DFT results

Task: estimate the DFT (r2SCAN) result for MgLu$_3$O (Pm$\bar{3}$m, #221).
Answer: bulk modulus B$_0$ 80 GPa

Q: What does DFT (PBEsol) give for HfVGa (P4/nmm, #129) (remark: doubtful)?
A: The electrical resistivity at 300 K is 34.1 μΩ cm.

Task: estimate the DFT (PBEsol) result for CoPtNiSi3 (R3m).
Answer: calculated electronic band gap 0.00 eV

Task: estimate the DFT (PBEsol) result for LaCoNiAs$_2$ (I$\bar{4}$m2, #119) (uniaxial [001] strain of -1%).
Answer: mean density of states in a window of roughly ±0.2 eV centred on E$_F$ 0.880 states/eV per atom, spin polarisation near the Fermi level -41.01 %, highest spin magnetic moment among all atomic sites 0.476 Bohr magnetons, elastic strain energy 0.184 meV per atom and stress along the uniaxial loading direction (positive for tension) -0.730 GPa

Q: What does vdW-DF give for VO3 (R-3m)?
A: The mean density of states in a window of roughly ±0.4 eV centred on E$_F$ is 0.586 states/eV per atom and the highest spin magnetic moment among all atomic sites is 0.000 Bohr magnetons.

Task: estimate the hybrid DFT (HSE06) result for CdZn$_3$Se$_2$Te$_2$ (Pm, #6) (ε$_{biax}$ = -3.6% in the (010) plane, all other strains zero).
Answer: mean NN distance 2.478 Å, shortest Se–neighbor distance in the first coordination shell 2.401 Å and longest Se bond length in the first coordination shell 2.607 Å

Q: What does hybrid DFT (HSE06) give for SrH$_4$O$_2$Br$_2$ (C2/m, #12)?
A: The calculated electronic band gap is 5.95 eV.

Q: What does rVV10 give for tetradymite Bi$_2$Te$_2$S (uniaxial [11$\bar{2}$0] strain of -3%)?
A: The cell volume per atom is 32.4 A^3/atom.
Experiment gives unstrained Bi2Te2S (R-3m) a volume of 32.48 Å³/atom (diffraction).

Task: estimate the optB88-vdW result for Hf8Ir2AgAu (I4/mmm).
Answer: calculated electronic band gap 0.00 eV

Task: estimate the DFT (r2SCAN) result for Ba$_2$IrO$_4$ (I4/mmm, #139) (uniaxial [110] strain of -1.5%).
Answer: lowest optical-branch frequency at the BZ center (negative for an imaginary mode) 93.12 cm⁻¹

Q: What does PET-OMAD-S (machine-learned potential) give for Mg$_3$YPd$_4$ (P4/mmm, #123)?
A: The Hill shear modulus is 22.65 GPa, the VRH Young's modulus is 62.94 GPa, the elastic stiffness constant C$_{11}$ is 144.7 GPa, the elastic stiffness constant C$_{12}$ is 47.38 GPa, the elastic stiffness constant C$_{13}$ is 89.81 GPa and the elastic stiffness constant C$_{33}$ is 113.0 GPa.

Task: estimate the DFT (r2SCAN) result for SnB$_2$ZrS$_3$O$_3$ (P1, #1).
Answer: calculated electronic band gap 2.33 eV